DFT results

Task: estimate the DFT-PBE result for LaCuSbO [P4/nmm].
Answer: N(E) within ~0.2 eV of E_F 0.323 states/eV per atom

As measured, unstrained KLaO2 (R-3m) has a volume of 18.49 Å³/atom (diffraction).
Q: What does PET-OMat-S+D3(BJ) (machine-learned potential) give for KLaO2 [R-3m] ((10-10)-plane biaxial strain: +1.2%)?
A: The average volume per atom is 18.7 Å³ per atom.

Task: estimate the rev-vdW-DF2 result for Mn2P2S3Se3 [R3] ((0001)-plane biaxial strain: +2%).
Answer: average volume per atom 22.0 Å³ per atom

Task: estimate the MACE-MPA-0 (machine-learned potential) result for BaSrGa2As2 [Pm].
Answer: average volume per atom 27.5 Å³ per atom

Task: estimate the MACE-MPA-0 (machine-learned potential) result for TaNb7P8 [P2/m].
Answer: average volume per atom 16.3 Å³ per atom

Q: What does EAM (force field) give for Ta2CuNiAl8 [P4/mmm]?
A: The lowest optical-branch frequency at the BZ center (negative for an imaginary mode) is -97.24 1/cm.

Q: What does DFT-PBEsol give for YSn3 [Fm-3m] (lattice fixed to that of YCd3)?
A: The lowest optical-branch frequency at the BZ center (negative for an imaginary mode) is 116.8 1/cm.

Q: What does DFT (r2SCAN) give for SrSc2TiO6 [R32] (remark: doubtful)?
A: The directional harmonic mean hole mass ⟨1/m_h*⟩⁻¹ is 1.654 m0.

Task: estimate the revPBE result for Hf2ZrTiN4 [P2/m].
Answer: calculated electronic band gap 0.00 eV

Q: What does PET-OMat-S (machine-learned potential) give for CdZn3Te4 [Cm]?
A: The formation enthalpy is -0.46 eV per atom.

Task: estimate the DFT-PBE result for CrTaC2 [R-3m] (without spin polarization).
Answer: average volume per atom 9.9 Å³ per atom

Task: estimate the DFT (r2SCAN) result for PtNiCu2 [Cm] (remark: doubtful: it includes the strain energy of another functional's geometry).
Answer: formation enthalpy -0.05 eV per atom